{"formula": "A15 Mo3Sn", "sg": "Pm-3n", "xc": "r2SCAN meta-GGA", "lattice constant a [Å]": 5.094, "density [g/cm³]": 10.22, "mean distance to the nearest neighbour [Å]": 2.622, "measured": "a = 5.094 Å"}
{"formula": "Al₂GaInN₃As", "sg": "Pm", "xc": "DFT (PBEsol)", "lattice constant a [Å]": 5.649, "lattice constant b [Å]": 3.307, "lattice constant c [Å]": 6.090, "density [g/cm³]": 5.193, "mean distance to the nearest neighbour [Å]": 2.038, "β of the conventional cell [°]": 92.59}